[GGA-PBEsol] Ga2AlB2As5 [Cm], (010) slab, thickness t = 3.7 Å: calculated smallest direct gap = 1.446 eV
[HSE06 hybrid DFT] Rb2SrSn2Se4 (rubidium strontium tin selenide) [C2/m], (010) slab, thickness t = 4.2 Å: calculated smallest direct gap = 1.780 eV
[AM05] ordered In0.8Ga0.2As0.4Sb0.6 [I-4m2], (100) slab, thickness t = 6.7 Å (remark: doubtful: the gap is so narrow that the bands may be crossed or inverted): calculated smallest direct gap = 0.214 eV
[HSE06 hybrid DFT] ordered Cs0.8K0.2H, (11-20) surface slab, slab thickness of about 9 Å, indexed in the ordered cell, Cs atoms nearest the surface replaced with Tl: calculated smallest direct gap = 2.548 eV
[HLE17] SrAg2Te2 [I4/mmm]: calculated smallest direct gap = 1.463 eV
[HISS] NaCuZrTe3 [Pnma], (001) surface, 5.4 Å film: calculated smallest direct gap = 1.526 eV
[v2-sregTM] RhNbO4 [P2/c]: calculated smallest direct gap = 0.804 eV
[HSE06 hybrid DFT] PdSeO3 (palladium selenite) [C2/m], 2D slab, thickness of 3 layers: calculated smallest direct gap = 2.240 eV, hole mass (harmonic mean over directions) = 1.743 m_e
[HSE06+D3] LaOAt [P4/nmm], 2D slab, thickness of 2 layers: calculated smallest direct gap = 4.355 eV
[HISS] ordered Cd0.2Zn0.8S0.8Se0.2 [I-4m2], (100) slab, thickness t = 5.8 Å: calculated smallest direct gap = 3.381 eV
[HISS] Bi3AsS3 [P21/m], (010) slab, thickness t = 8.2 Å: calculated smallest direct gap = 1.131 eV
[HSE06 hybrid DFT] B5As3Sb2 [C2]: calculated smallest direct gap = 2.506 eV, hole mass (harmonic mean over directions) = 0.226 m_e
[GGA-PBEsol] ordered CdS0.5Se0.5 [P3m1], (11-20) slab, thickness t = 6.3 Å: calculated smallest direct gap = 1.864 eV
[HSE12s] Al5P2Sb3 [I-4m2], (100) surface, 6.2 Å film: calculated smallest direct gap = 0.641 eV
[GGA-PBEsol] AuInTe2 [P21], (100) surface, 6.8 Å film: calculated smallest direct gap = 1.171 eV
[HSE06 hybrid DFT] Cd2OS [Cmc21], (110) slab, thickness t = 10.5 Å (remark: doubtful: the cells may differ in a second way, such as a distortion that only some of them made, so their differences needn't come from the stated change): calculated smallest direct gap = 1.738 eV
[DFT-LDA] scheelite-type CaMoO4 [I41/a], (001) surface, 5.7 Å film: calculated smallest direct gap = 3.540 eV; vs expt.: bulk CaMoO4 (tetragonal scheelite, I41/a): band gap 3.79 eV (powder, UV-vis diffuse reflectance)
[HISS] Hf2S3Se [P21/m]: calculated smallest direct gap = 1.976 eV, hole mass (harmonic mean over directions) = 0.340 m_e
[HISS] Cd5ZnO6 (cadmium zinc oxide) [C2/m]: calculated smallest direct gap = 2.061 eV
[r2SCAN+rVV10] Ra2PbTeO6 [Fm-3m], (110) slab, thickness t = 12.3 Å: calculated smallest direct gap = 2.301 eV
[HSE03] RbK2I3 (rubidium potassium iodide) [P-3m1], (10-10) slab, thickness t = 13.1 Å: calculated smallest direct gap = 3.317 eV
[HSEsol] Pb4SnSe2Te3 [Cm], (010) slab, thickness t = 4.4 Å: calculated smallest direct gap = 1.796 eV
[rev-vdW-DF2] Sc2CF2 [R-3m], sheet, 3 layers: calculated smallest direct gap = 1.381 eV
[r2SCAN meta-GGA] YNbN2 (yttrium niobium nitride) [Pnma], (100) slab, thickness t = 8.4 Å: calculated smallest direct gap = 0.304 eV
[HISS] YSeO3F [P21/m], (010) surface, 14.0 Å film: calculated smallest direct gap = 6.183 eV
[HSE06 hybrid DFT] RbMgAgTe2 [I-4m2]: calculated smallest direct gap = 2.332 eV
[HISS+SOC] La3AuS6 (lanthanum gold sulfide) [P-1], (110) slab, thickness t = 14.2 Å: calculated smallest direct gap = 1.982 eV
[HSE06 hybrid DFT] PbCd2Se3 (lead cadmium selenide) [C2/c], (010) slab, thickness t = 6.2 Å: calculated smallest direct gap = 1.066 eV
[SCAN+rVV10] CaHfN2 (calcium hafnium nitride) [R-3m]: calculated smallest direct gap = 1.613 eV
[HISS] ordered Cd0.8Zn0.2S [R3m], (11-20) slab, thickness t = 4.0 Å: calculated smallest direct gap = 3.606 eV
[HISS] SrTiF6 (strontium hexafluorotitanate) [R-3m], (11-20) slab, thickness t = 3.6 Å: calculated smallest direct gap = 8.034 eV
[HSE06 hybrid DFT] ordered ZnSn0.5Ge0.5As2 [I-4], (100) slab, thickness t = 14.4 Å: calculated smallest direct gap = 1.060 eV